r²SCAN+rVV10 with HSE06 band edges gives aluminum arsenide (110) on top of tetragonal barium titanate (110) an Ev(AlAs) - Ev(BaTiO3) of 3.26 eV and an Ec(AlAs) - Ec(BaTiO3) of 1.95 eV.
In experiments on Gd2Mo3O12 (C2/c), the volume is 13.74 Å³/atom (300 K, diffraction). r²SCAN predicts that beta-gadolinium molybdate (space group P-421m) has a mean atomic volume of 17.4 A^3/atom.
r²SCAN+rVV10 gives a TlErS2(0001)/tin telluride (111) stack an ideal work of separation of 0.240 J m⁻², a shortest film–substrate distance of 3.23 Å and an interface dipole (ID) of -0.171 eV.
r²SCAN gives 4H-SiC covered by a-Hf0.6Si0.4O2 (remark: a learned potential made the glass) a mass density of the insulator of 5.67 g/cm3 and an insulator's high-frequency relative permittivity ε∞ of 3.05.
r²SCAN+rVV10 with HSE06 band edges gives I4/mmm Sr2TiO4(001) on P-4m2 Ga2AsP(001) [zincblende (100)] an Ev(Sr2TiO4) - Ev(Ga2AsP) of -2.92 eV and an Ec(Sr2TiO4) - Ec(Ga2AsP) of -1.14 eV.
r²SCAN+rVV10 predicts that a dicobalt silicide (100)/bcc tungsten(110) stack, coincidence cell 2 has an ideal work of separation of 5.57 J m⁻², a shortest film–substrate distance of 2.31 Å and a work function difference (Co2Si minus W) of -0.906 eV.
r²SCAN+rVV10 predicts that a TiW(110) [bcc (110)]/vanadium(110) stack has an ideal work of separation of 5.12 J m⁻², a shortest film–substrate distance of 2.47 Å and a work function difference (TiW minus V) of -0.384 eV.
r²SCAN+rVV10 with HSE06 band edges gives rhombohedral lanthanum aluminate (10-14) on top of lanthanum tantalate (100) an Ev(LaAlO3) - Ev(LaTaO4) of 0.474 eV and an Ec(LaAlO3) - Ec(LaTaO4) of 0.719 eV.
Experimentally, the interface of SrTiO3 with LaAlO3 has a valence band offset of 0.15 eV (LaAlO3's edge is the higher). r²SCAN+rVV10 with HSE06 band edges gives Pm-3m LaAlO3(110) on Pm-3m SrTiO3(110) an Ev(LaAlO3) - Ev(SrTiO3) of -0.132 eV and an Ec(LaAlO3) - Ec(SrTiO3) of 1.40 eV.
r²SCAN+rVV10 gives R-3m PtCoO2(0001) on C2/m Sc2Si2O7(110) (remark: this method failed a lab check: work of separation) an ideal work of separation of 2.32 J m⁻².
r²SCAN+rVV10 gives a bismuth oxysulfide (021)/KHoS2(10-11) stack, coincidence cell 2 an ideal work of separation of 0.581 J m⁻², a shortest film–substrate distance of 2.15 Å and an interface dipole (ID) of 0.477 eV.
r²SCAN+rVV10 with HSE06 band edges predicts that I4/mmm Bi2O2Se(101) on Pmn21 Cu2MgSiS4(010) has an Ev(Bi2O2Se) - Ev(Cu2MgSiS4) of 0.648 eV and an Ec(Bi2O2Se) - Ec(Cu2MgSiS4) of -1.51 eV.
r²SCAN+rVV10 predicts that a magnesium fluoride (100)/lanthanum oxyorthosilicate (010) stack has an ideal work of separation of 0.680 J m⁻², a shortest film–substrate distance of 1.93 Å and an interface dipole (ID) of 0.924 eV.
r²SCAN+rVV10 gives P6/mmm TaB2(0001) on P6/mmm SrPd5(0001) an ideal work of separation of 5.23 J m⁻², a shortest film–substrate distance of 2.69 Å and a work function difference (TaB2 minus SrPd5) of -0.193 eV.
r²SCAN+rVV10 with HSE06 band edges predicts that HfSSe on WS2 has an Ec(HfSSe) - Ec(WS2) of -0.973 eV.
r²SCAN with HSE06 band edges predicts that In2AsP(001) with a tungsten overlayer (remark: this method failed a lab check: a barrier's change between two contacts on one III–V crystal; this method failed a lab check: a barrier's change between two nitrides or other such compounds on Si or Ge) has an n-type Schottky barrier of -0.0469 eV and a p-type Schottky barrier of 0.798 eV.
r²SCAN+rVV10 predicts that a silver sulfate (111)/yttrium niobate (010) stack has an ideal work of separation of 0.632 J m⁻², a shortest film–substrate distance of 2.35 Å and an interface dipole (ID) of -0.157 eV.
r²SCAN+rVV10 predicts that a strontium hydride chloride (001)/strontium titanate (100) stack has an ideal work of separation of 0.631 J m⁻², a shortest film–substrate distance of 2.65 Å and an interface dipole (ID) of -0.654 eV.
a dielectric-dependent hybrid + spin-orbit coupling gives a β-Al0.25In0.25Ga1.5O3/β-Al0.5In0.25Ga1.25O3 heterostructure on a (010) β-Al0.5In0.5GaO3 substrate an Ec(β-Al0.5In0.25Ga1.25O3) - Ec(β-Al0.25In0.25Ga1.5O3) of 0.233 eV, a calculated band gap Eg of β-Al0.25In0.25Ga1.5O3 of 4.86 eV and a calculated band gap Eg of β-Al0.5In0.25Ga1.25O3 of 5.03 eV.
r²SCAN+rVV10 with HSE06 band edges predicts that Cu2HgSiSe4(110) on top of calcium chromate (110) has an Ev(Cu2HgSiSe4) - Ev(CaCrO4) of 2.65 eV and an Ec(Cu2HgSiSe4) - Ec(CaCrO4) of 0.129 eV.
r²SCAN+rVV10 predicts that lithium(110) on a niobium carbide (001) substrate has an ideal work of separation of 1.74 J m⁻², a W_adh (upper limit 2 × metal surface energy) of 1.10 J m⁻², a contact angle of 0 degrees and a separation between the metal and substrate slabs of 1.96 Å.
r²SCAN+rVV10 gives a diiridium phosphide (111)/barium selenide (100) stack (remark: this method failed a lab check: work of separation) an ideal work of separation of 1.20 J m⁻².
r²SCAN predicts that monoclinic LaTc2Ge2 (space group C2/m) has a formation energy of -0.57 eV atom⁻¹.
r²SCAN+rVV10 predicts that C2/c Bi2Se3O10(100) on P2/c ScTaO4(110) has an ideal work of separation of 0.639 J m⁻², a shortest film–substrate distance of 1.78 Å and an interface dipole (ID) of 0.468 eV.
r²SCAN+rVV10 predicts that a CsAuCl3(112)/silicon(110) stack has an ideal work of separation of 1.72 J m⁻², a shortest film–substrate distance of 2.09 Å and an interface dipole (ID) of 0.666 eV.
r²SCAN+rVV10 with HSE06 band edges predicts that ditantalum nitride (10-10) on a cubic carbon(110) substrate (remark: this method failed a lab check: a barrier's change between two metals on one substrate) has an n-type Schottky barrier of 3.97 eV and a p-type Schottky barrier of 1.34 eV.
HSE06 + spin-orbit coupling gives ZnS0.1875Te0.8125/MgS0.1875Se0.8125 on InP(001) an Ec(MgS0.1875Se0.8125) - Ec(ZnS0.1875Te0.8125) of -0.0491 eV, an Ev(ZnS0.1875Te0.8125) - Ev(MgS0.1875Se0.8125) of 1.79 eV, a calculated band gap Eg of ZnS0.1875Te0.8125 of 1.87 eV and a calculated band gap Eg of MgS0.1875Se0.8125 of 3.61 eV.
r²SCAN+rVV10 with HSE06 band edges gives cubic cadmium sulfide (110) on top of strontium peroxide (001) an Ev(CdS) - Ev(SrO2) of 0.0638 eV and an Ec(CdS) - Ec(SrO2) of -2.53 eV.
r²SCAN+rVV10 with HSE06 band edges predicts that calcium titanate (100) on top of lithium selenide (110) has an Ev(CaTiO3) - Ev(Li2Se) of -2.30 eV and an Ec(CaTiO3) - Ec(Li2Se) of -2.05 eV.
r²SCAN predicts that CaZn2 (space group Imma) has a net magnetic moment μ of 0.00 μB per atom.
r²SCAN+rVV10 gives a tin(100)/Ba2ZnAs2(010) stack a shortest film–substrate distance of 2.79 Å and an interface dipole (ID) of 2.03 eV.
r²SCAN predicts that spinel ZnSc2Se4 has a bulk elastic modulus of 69 GPa.